Task: estimate the r2SCAN result for RbAu2 (P6/mmm, hexagonal).
Answer: volume 30.4 Å³ per atom

Task: estimate the r2SCAN+U result for Li5V3O8 (C2, monoclinic).
Answer: volume 8.6 Å³ per atom

Q: What does HSEsol give for NaLiSnS2 (P4/nmm, tetragonal)?
A: The volume is 20.2 Å³ per atom.

Task: estimate the PBE result for Ta3Ir2Si3 (Cmcm, orthorhombic).
Answer: volume 15.2 Å³ per atom

Task: estimate the r2SCAN+rVV10 result for La2MgPdO6 (R-3, rhombohedral).
Answer: volume 12.1 Å³ per atom

Q: What does r2SCAN give for ZrAg2Cd (Fm-3m, cubic)?
A: The volume is 18.9 Å³ per atom.

Task: estimate the PBE result for Zr3Ta2ReSi3 (P4/nmm).
Answer: volume 17.8 Å³ per atom

Q: What does PBE give for MnTa2O6 (P-31m, trigonal)?
A: The volume is 12.3 Å³ per atom.
Experiment gives MnTa2O6 (Pbcn) a volume of 11.71 Å³/atom (diffraction).

Task: estimate the r2SCAN result for ordered Ba1.5Ca0.5SiO4 (P-3m1, trigonal).
Answer: volume 15.2 Å³ per atom

Task: estimate the HSEsol result for CdCN2 (R-3m, rhombohedral).
Answer: volume 12.9 Å³ per atom
Experimentally, it has a volume of 13.10 Å³/atom (diffraction).

Task: estimate the r2SCAN result for CaSiN2 (P41212).
Answer: volume 12.4 Å³ per atom
Experimentally, CaSiN2 (Pbca) has a volume of 12.11 Å³/atom (150 K, diffraction).

Q: What does r2SCAN+rVV10 give for Cs6RbTlO4 (P3m1)?
A: The volume is 30.9 Å³ per atom.

Q: What does HSEsol give for CsSn2Br5 (I4/mcm)?
A: The volume is 33.8 Å³ per atom.
In experiments on CsSn2Br5 (I4/mcm), the volume is 34.36 Å³/atom (diffraction).

Task: estimate the r2SCAN result for Nb3BeGa (Pmc21, orthorhombic).
Answer: volume 15.5 Å³ per atom

Q: What does HSEsol give for CsAu2As (Fd-3m, cubic)?
A: The volume is 41.6 Å³ per atom.

Task: estimate the r2SCAN result for MnZrSe3 (Fddd, orthorhombic).
Answer: volume 24.1 Å³ per atom

Task: estimate the PBEsol result for ZrH3 (Pm-3n, cubic).
Answer: volume 7.0 Å³ per atom

Q: What does r2SCAN give for Sr2MgN2 (I4/mmm, tetragonal)?
A: The volume is 20.1 Å³ per atom.

Task: estimate the r2SCAN+U result for Mn2AsO6 (P1, triclinic).
Answer: volume 10.6 Å³ per atom

Task: estimate the r2SCAN result for TlMn2Cl6 (Pc, monoclinic).
Answer: volume 25.4 Å³ per atom

Q: What does r2SCAN give for Mn2F5 (C2/c, monoclinic)?
A: The volume is 13.2 Å³ per atom.

Q: What does PBE give for CsGaCl4 (I-42m)?
A: The volume is 40.7 Å³ per atom.
In the lab, CsGaCl4 (Pnma) shows a volume of 31.91 Å³/atom (diffraction).

Q: What does r2SCAN give for Mn3FeB4 (Pm, monoclinic)?
A: The volume is 8.3 Å³ per atom.

Q: What does r2SCAN give for GdRhPb (P-62m, hexagonal)?
A: The volume is 22.2 Å³ per atom.

Task: estimate the r2SCAN result for KBiIn2O6 (C2/m, monoclinic).
Answer: volume 18.1 Å³ per atom

Task: estimate the r2SCAN+rVV10 result for Na2ZnSn2S6 (C2).
Answer: volume 25.2 Å³ per atom
As measured, Na2ZnSn2S6 (Fdd2) has a volume of 25.28 Å³/atom (293 K, diffraction).

Task: estimate the r2SCAN+U result for VO2(M1) (P21/c, monoclinic).
Answer: volume 9.9 Å³ per atom
Experiment gives VO2 (P21/c) a volume of 9.84 Å³/atom (diffraction).

Q: What does r2SCAN give for BiScO3 (R-3)?
A: The volume is 13.8 Å³ per atom.
Experimentally, BiScO3 (C2) has a volume of 13.73 Å³/atom (diffraction).

Q: What does r2SCAN+U give for Ni6Sb2O11 (P-1, triclinic)?
A: The volume is 10.9 Å³ per atom.

Task: estimate the r2SCAN+rVV10 result for Ca2OI2 (R-3m, rhombohedral).
Answer: volume 26.6 Å³ per atom

Task: estimate the r2SCAN+U+rVV10 result for rhombohedral LaFeO3 (R-3c).
Answer: volume 12.1 Å³ per atom
Experimentally, LaFeO3 (Pnma) has a volume of 12.14 Å³/atom (275 K, diffraction).

Q: What does r2SCAN+U give for La4NiMn3O12 (R-3, rhombohedral)?
A: The volume is 11.9 Å³ per atom.